DFT results

SevenNet-l3i5 (machine-learned potential) predicts that CuAl2-type AgIn2 has a formation enthalpy of -0.05 eV atom⁻¹. PBEsol gives hexagonal Ir5In (#189) (at the lattice parameters of Pt5In) a mean density of states in a window of roughly ±0.2 eV centred on EF of 0.945 states/eV per atom, an unscreened plasma energy averaged over polarisation directions of 3.759 eV, an intraband plasma frequency ωp (E ∥ ab) of 3.122 eV, a Drude plasma frequency for light polarized along c of 4.784 eV, a ρ × λ (directional average) of 12.76 10⁻¹⁶ Ω m² and a resistivity–mean free path product in the basal plane of 17.22 10⁻¹⁶ Ω m². rSCAN gives hexagonal Zr2NS (#194) (at the lattice parameters of Zr2CS) a mean density of states in a window of roughly ±0.2 eV centred on EF of 0.406 states/eV per atom. HSE06 gives hexagonal ZnMoN2 (#194) (+0.75% equibiaxial strain in (10-10)) (remark: without LO-TO splitting) a highest Γ-point phonon frequency of 768 1/cm. HSE06 predicts that orthorhombic BaTl2Te4 (#66) has an atomic volume of 39.5 Å^3/atom. r2SCAN+SOC predicts that hexagonal LaCu3Al2 (#191) (remark: doubtful) has a mean density of states in a window of roughly ±0.2 eV centred on EF of 0.419 states/eV per atom. GFN1-xTB (tight binding) gives tetragonal Ga2AlP2As (#119) a stiffness matrix element C44 of 43.38 GPa, an isotropic Poisson ratio (VRH) of 0.275, a Vickers hardness (empirical model) of 5.223 GPa, a vL (polycrystal) of 5.461 km/s, a vt (polycrystal) of 3.041 km/s and a Debye temperature (elastic) of 357.4 K. GAM gives Co2AlSi (P4/mmm) an atomic volume of 10.8 Å^3/atom. r²SCAN predicts that rhombohedral GaAl3BAs5 (#160) (-1.5% equibiaxial strain in (0001)) (remark: without LO-TO splitting) has a highest Γ-point phonon frequency of 643 1/cm. PBEsol gives cubic Ba6HfO8 (#225) (remark: without LO-TO splitting) a highest Γ-point phonon frequency of 547 1/cm. HSE06 predicts that α-WP2 (-3% equibiaxial strain in (100)) has a theoretical energy band gap of 0.00 eV. In experiments on unstrained WP2 (Cmc21), the band gap is 0 eV (a metal, no gap). DD-RSH-CAM predicts that RbBeSb (P-6m2) has a theoretical minimum vertical band gap of 1.654 eV.